Computed values

[GGA-PBEsol] Na3H2I, (100) film, about 9 Å thick (on the ordered crystal's own axes), with K for the outermost Na: calculated band gap Eg = 3.18 eV
[r²SCAN] CuGaGe₃ (copper gallium germanide) in P3₁21: calculated band gap Eg = 0.00 eV
[RS-DDH] Ba₃Sb₂P in P6̄2m, neutral V_P defect, supercell size: 36 atoms: largest on-site spin moment = 0.015 μ_B
[GGA-PBEsol] Ba3Zn4Ga2 in C2/m: bulk modulus K = 36 GPa
[TM] Ba₃SrLa₂O₆ (barium strontium lanthanum oxide) in C2 (remark: doubtful: it includes the strain energy of another functional's geometry): formation energy = -2.79 eV atom⁻¹
[GGA-PBEsol] NpSbTe in P4/nmm, neutral V_Np defect, supercell size: 24 atoms: mean radial shift ⟨Δr⟩ of the defect's first neighbours (negative if inward) = -0.027 angstrom, max. displacement of host atoms = 0.060 angstrom
[HSE06] BaPd₂Ge (barium palladium germanide) in P6₃/mmc, neutral Pd_Ge defect, relative to the pure elements, supercell of 32 atoms (remark: doubtful: it includes the strain energy of another functional's geometry): formation enthalpy = 0.83 eV
[HSE06] CuAlSeTe (010) in Cc, slab thickness = 4.1 Å: calculated minimum vertical band gap = 3.317 eV
[vdW-DF-C09] Ca-Pd-Cu-Zn compound CaPdCuZn in R3m, (112̄0) facet, slab thickness = 4.3 Å: density of states within about 0.2 eV of the Fermi energy = 0.385 states/eV per atom
[rev-vdW-DF2] CuP₂BiSe₆ in R3̄: calculated band gap Eg = 0.92 eV; vs expt.: CuP2BiSe6 (P-31c): band gap = 1.2 eV (powder, 295 K, diffuse reflectance)
[HSE06] Ba₄Bi₂S (barium bismuth sulfide) in C2/m: V/N = 41.4 Å³ per atom
[LDA] SnGeSeTe in R3m (remark: doubtful: the gap is so narrow that the bands may be inverted): hole conductivity effective mass (directional harmonic mean) = 0.215 m₀
[r2SCAN+rVV10] Mn₂GeBr₆ in C2/m: V/N = 27.5 Å³ per atom
[GGA-PBEsol] Sc3PtGa2Al3 in P-62m, (10-10) surface, 17.3 Å film: work function = 3.75 eV
[GGA-PBEsol] Ge3Si8C in P3m1: calculated HOMO-LUMO gap = 0.000 eV
[HSE06+D3] boron monoselenide in Fmm2, two-dimensional structure, layer count 3: conduction band minimum below the vacuum level = 2.75 eV